First-principles data

According to GFN1-xTB (tight binding), zinc blende InP in F-43m, No. 216 has a mean atomic volume of 26.7 Å³ per atom. Measurements on it find a volume of 25.27 Å³/atom (diffraction).

At the PBEsol level, Ta2Mo2CN in I-4m2 shows a theoretical density of 12.77 g/cm^3, an average distance from each atom to its closest neighbor of 2.092 Å, a cell length a of 4.334 Å, a lattice parameter c of 8.027 Å and an average distance from the Ta site to its 3 nearest neighbors of 2.143 Å.

According to MEAM (force field), fcc Ir in Fm-3m (+3.6% uniaxial strain along [001], other dimensions held) has an energy difference ΔE with respect to the unstrained lattice of 32.04 meV/atom and a σ (uniaxial, tension positive) of 19.45 GPa.

At the PBEsol level, zinc blende InSb shows a polycrystalline longitudinal sound velocity of 3.517 km/s, an aggregate shear-wave velocity VS of 1.902 km/s and a θD from elastic constants of 193.9 K. Experimentally, InSb (F-43m) has a longitudinal speed of sound of 3.59 km/s (293 K), a transverse speed of sound of 1.91 km/s (293 K) and a Debye temperature of 200 K (zincblende, from elastic constants).